Simulation summary

- Ba3MgC4N8 [R-3m]: evGW0@PBEsol computed band gap E_g 4.29 eV
- Rb2TeBr3Cl3 [Cm]: DFT (PBEsol) computed band gap E_g 2.11 eV
- strontium tantalum sulfide SrTa2S6 [P-31m]: HSE06 hybrid DFT computed band gap E_g 2.14 eV
- zinc-blende BeSe, +1% biaxial strain in the (001) plane: HSE06 hybrid DFT computed band gap E_g 3.40 eV; vs expt.: unstrained BeSe (F-43m): band gap 4.2 eV
- strontium calcium silver phosphide SrCaAg2P2 [P-3m1]: HSE06 hybrid DFT computed band gap E_g 0.87 eV
- magnesium beryllium tin arsenide MgBeSn2As4 [I-4]: HSE06 hybrid DFT computed band gap E_g 1.25 eV
- monoclinic Cu2GeS3, +1.5% biaxial strain in the (010) plane, other dimensions held: M06-SX computed band gap E_g 1.42 eV; vs expt.: unstrained Cu2GeS3 (Cc): band gap 1.65 eV (powder, 295 K, quantum-efficiency edge)
- W3Te5S [Cm]: DFT-LDA computed band gap E_g 0.80 eV
- thallium magnesium aluminum chloride TlMgAlCl6 [P312]: HSE06 hybrid DFT computed band gap E_g 5.61 eV
- Lu2 O2 S1 [P-3m1]: DD-RSH-CAM computed band gap E_g 4.88 eV; vs expt.: band gap 4.48 eV (powder, diffuse reflectance)
- Br3 Cl1 S4 Ti1 Zr1 [P1]: HISS+SOC computed band gap E_g 2.46 eV
- iron aluminum gallium oxide Fe2AlGa3O8 [R-3m]: DFT (PBEsol) (remark: not the ground state) computed band gap E_g 0.00 eV